First-principles data

Within DFT (r2SCAN), Pb2Lu2O7 (#227) is found to have an optical dielectric constant calculated with r2SCAN of 5.18. Within DFT (r2SCAN), Cu2BeSnS4 (I-42m) is found to have an optical dielectric constant calculated with r2SCAN of 8.95. Ca2SnSe3 (#12) was studied in DFT (r2SCAN), where its optical dielectric constant calculated with r2SCAN equals 7.30. Within DFT (r2SCAN), NaLi2Al3Sb2Te2Br2 (P-4m2) is found to have an optical dielectric constant calculated with r2SCAN of 5.38. Cs2CaMgCl6 (#225) was studied in DFT (r2SCAN), where its optical dielectric constant calculated with r2SCAN equals 2.78. Within DFT (r2SCAN), K12Hg2BiTe5 (#160) is found to have an optical dielectric constant calculated with r2SCAN of 4.19. α-tungsten trioxide (#130) was studied in DFT (r2SCAN), where its optical dielectric constant calculated with r2SCAN equals 5.89. As measured, WO3 (P21/c) has an electronic permittivity of 5 (300 K). Within DFT (r2SCAN), Ba7I2F12 (#174) is found to have an optical dielectric constant calculated with r2SCAN of 2.82. strontium hexafluorogermanate (#148) was studied in DFT (r2SCAN), where its optical dielectric constant calculated with r2SCAN equals 2.23. Sr2InTaO6 (#14) was studied in DFT (r2SCAN), where its optical dielectric constant calculated with r2SCAN equals 4.12. Within DFT (r2SCAN), BaCu2Te2 (I4/mmm) is found to have an optical dielectric constant calculated with r2SCAN of 11.42. Within DFT (r2SCAN), ordered W0.5Mo0.5As2Te2 (#51) is found to have an optical dielectric constant calculated with r2SCAN of 13.51. Within DFT (r2SCAN), ordered Cd0.75Zn0.25O (#166) is found to have an optical dielectric constant calculated with r2SCAN of 5.61. Within DFT (r2SCAN), Sc2Hf3Co3Cu2Sn2Sb3 (#160) is found to have an optical dielectric constant calculated with r2SCAN of 18.34. Within DFT (r2SCAN), lithium gallate (#141) is found to have an optical dielectric constant calculated with r2SCAN of 3.69. Measurements on LiGaO2 (Pna21) find an electronic permittivity of 3.02 (along c, by spectroscopic ellipsometry). Within DFT (r2SCAN), LiCa2YMg2S6 (C2/m) is found to have an optical dielectric constant calculated with r2SCAN of 5.06. Within DFT (r2SCAN), TlZn8Te6Se3 (#1) is found to have an optical dielectric constant calculated with r2SCAN of 8.57. Within DFT (r2SCAN), BaPbS2 (#38) is found to have an optical dielectric constant calculated with r2SCAN of 6.72. ordered In0.5Al0.5N (#33) was studied in DFT (r2SCAN), where its optical dielectric constant calculated with r2SCAN equals 5.46. Ac2MgHfTe6 (#14) was studied in DFT (r2SCAN), where its optical dielectric constant calculated with r2SCAN equals 10.13. Cs3RbPtTe (#26) was studied in DFT (r2SCAN), where its optical dielectric constant calculated with r2SCAN equals 4.56. Within DFT (r2SCAN), wurtzite AlP (P63mc) is found to have an optical dielectric constant calculated with r2SCAN of 7.38. As measured, AlP (F-43m) has an electronic permittivity of 7.54. Within DFT (r2SCAN), CsSmS2 (#194) is found to have an optical dielectric constant calculated with r2SCAN of 4.69. Within DFT (r2SCAN), ordered Ge0.5Si0.5Te (#160) is found to have an optical dielectric constant calculated with r2SCAN of 40.81. LiSr2CuAs2 (#187) was studied in DFT (r2SCAN), where its optical dielectric constant calculated with r2SCAN equals 9.65. Within DFT (r2SCAN), Na2HgTe (#225) is found to have an optical dielectric constant calculated with r2SCAN of 8.86. Within DFT (r2SCAN), BaLu2Hf4S12 (#12) is found to have an optical dielectric constant calculated with r2SCAN of 5.38. Within DFT (r2SCAN), La2BeGeO6 (#225) is found to have an optical dielectric constant calculated with r2SCAN of 4.74. MgBe3S4 (#31) was studied in DFT (r2SCAN), where its optical dielectric constant calculated with r2SCAN equals 4.65. B3ON2F (#19) was studied in DFT (r2SCAN), where its optical dielectric constant calculated with r2SCAN equals 2.76. Within DFT (r2SCAN), RuTeS (#198) is found to have an optical dielectric constant calculated with r2SCAN of 15.83. Within DFT (r2SCAN), orthorhombic perovskite sodium tantalate (#62) is found to have an optical dielectric constant calculated with r2SCAN of 4.75.